Computed values

[HSE06] AuSc18Ga5O36 (P-3): ΔH_f = -3.17 eV/atom
[r²SCAN+U] AcNiF6 (P-1): ΔH_f = -3.23 eV/atom
[r2SCAN] orthorhombic Sc3GeS2 (Immm): ΔH_f = -1.76 eV/atom
[r2SCAN] orthorhombic sodium gallium fluoride NaGaF4 (Pnma), no spin: ΔH_f = -2.97 eV/atom
[r²SCAN+rVV10] tetragonal Nb4SeS (P4mm): ΔH_f = -0.71 eV/atom
[r2SCAN] monoclinic gallium aluminum oxide Ga3Al5O12 (Cm): ΔH_f = -2.84 eV/atom
[r2SCAN] monoclinic actinium gallium thorium nitride AcGaThN2 (P21/m): ΔH_f = -1.16 eV/atom
[r2SCAN] tetragonal Cu15Sb4BS20 (I-4): ΔH_f = -0.33 eV/atom
[optB86b-vdW] DyLuCu2O4 (P2/m): ΔH_f = -2.50 eV/atom
[r2SCAN] cubic Mg-V-Pt compound MgVPt6 (Fm-3m): ΔH_f = -0.60 eV/atom
[r2SCAN] trigonal indium aluminum oxide In2Al4O9 (P-3c1): ΔH_f = -2.74 eV/atom
[r²SCAN+rVV10] orthorhombic lead sulfide PbS (Pnma): ΔH_f = -0.66 eV/atom; vs measured: PbS (Fm-3m): formation enthalpy = -0.5203 eV/atom (298 K)
[r2SCAN] NiPtSi2 (Pmc21): ΔH_f = -0.58 eV/atom
[r²SCAN+rVV10] tetragonal rubidium aluminum silicide Rb11Al10Si10 (I4/m): ΔH_f = -0.08 eV/atom
[r2SCAN] K2HfO3 (P63/mcm): ΔH_f = -2.75 eV/atom
[r²SCAN+U] tetragonal FeNiAs4O8 (P-4b2): ΔH_f = -1.39 eV/atom
[r²SCAN0] trigonal barium calcium mercury bromide Ba7Ca16HgBr48 (P31m): ΔH_f = -2.37 eV/atom
[r2SCAN] monoclinic lithium zinc titanium oxide LiZn5Ti12O30 (Cm): ΔH_f = -2.87 eV/atom
[r2SCAN] rhombohedral hafnium tantalum nitride HfTaN3 (R3c): ΔH_f = -1.51 eV/atom
[r²SCANh] Li17Zr9N17 (P3m1): ΔH_f = -1.29 eV/atom
[r²SCAN+rVV10] CuInUS3 (Cmcm): ΔH_f = -1.08 eV/atom
[r2SCAN] rhombohedral Ti-Co-Sn compound Ti7Co6Sn7 (R3): ΔH_f = -0.27 eV/atom
[r²SCAN+D4] trigonal La3GeTe2 (P-3m1): ΔH_f = -1.62 eV/atom
[r2SCAN] Pt3Sn (I4/mmm): ΔH_f = -0.29 eV/atom; vs measured: Pt3Sn (Pm-3m): formation enthalpy = -200 kJ/mol, or -0.52 eV per atom (give or take 0.022, at 298 K, by direct calorimetry)
[r²SCAN+rVV10] TlMoO3 (Pm-3m): ΔH_f = -1.73 eV/atom
[HSEsol] triclinic InMg8Te6Se3 (P1): ΔH_f = -1.01 eV/atom
[r2SCAN] hexagonal Y-Pd-Be compound YPd3Be2 (P6/mmm): ΔH_f = -0.71 eV/atom
[r2SCAN] orthorhombic cesium nickel antimonide Cs2NiSb2 (Cmcm): ΔH_f = -0.47 eV/atom
[r2SCAN] orthorhombic copper vanadium oxide CuVO3 (Pnma): ΔH_f = -1.86 eV/atom
[r²SCAN+rVV10] orthorhombic lithium chromium oxide Li2Cr2O7 (Pnma): ΔH_f = -1.96 eV/atom
[r²SCAN+U] triclinic SnFe6K6Si17O48 (P1): ΔH_f = -2.71 eV/atom
[r2SCAN] monoclinic Cu3POSe3 (Cm): ΔH_f = -0.41 eV/atom